Computed values

LAK predicts that anti-CdI2-type Ti2O [P-3m1] (at 6 GPa) has a computed bandgap energy of 0.0 eV.

HSE06@PBE predicts that Ga2AlN3 [Cm] (-4.5% biaxial strain in the (100) plane) has a computed bandgap energy of 3.9 eV. In experiments on Ga2AlN3 (alloy, P63mc), the band gap is 4.09 eV (film, photoluminescence peak).

HSE06 gives BiMnTe3 [No. 12] a computed bandgap energy of 0.0 eV.

r2SCAN predicts that Zn6GaAl3O12 [No. 8] (+2% uniaxial deformation along [001], cell otherwise fixed) has a computed bandgap energy of 1.9 eV.

HSEsol gives vacancy-ordered double perovskite Rb2HfCl6 [Fm-3m] a computed bandgap energy of 5.4 eV.

SCAN predicts that ordered In0.5Ga0.5S [No. 156] has a computed bandgap energy of 1.4 eV.

GW (G₀W₀@LDA) predicts that zinc-blende cadmium(II) sulfide (ε_biax = -1.5% in the (001) plane) has a computed bandgap energy of 2.0 eV. Experiment gives unstrained CdS (cubic, F-43m) a band gap of 2.5 eV (direct).

PBE0 predicts that ScBN2 [P3m1] has a computed bandgap energy of 4.0 eV.

PBEsol predicts that LaAu [Cmcm] (at 0.5 GPa) has a computed bandgap energy of 0.0 eV.

PBE+D3(BJ) gives MoSeS [P-3m1] (+2.4% biaxial strain in the (0001) plane) a computed bandgap energy of 0.5 eV. Experimentally, MoSeS (P3m1) has an optical gap of 1.68 eV (film, 1 layer, photoluminescence).

PBE0 predicts that ordered HgS0.5Se0.5 [No. 156] ((0001) biaxial strain, ε∥ = -2.25%, ε⊥ = 0) has a computed bandgap energy of 0.7 eV.

rev-vdW-DF2 gives WSeTe [P-3m1] (+2% biaxial strain in the (0001) plane, other dimensions held) a computed bandgap energy of 0.6 eV.

HSE06 predicts that ordered Zr0.5Ti0.5I4 [No. 5] (ε_biax = -0.5% in the (100) plane) has a computed bandgap energy of 2.0 eV.

PBEsol predicts that Zr6CoAlSb [No. 174] has a computed bandgap energy of 0.0 eV.

mBJ predicts that Sn2Si3 [C2/m] has a computed bandgap energy of 0.8 eV.

PBEsol predicts that Li3Ag3Sn2 [Pmm2] (+1% biaxial strain in the (001) plane) has a computed bandgap energy of 0.0 eV.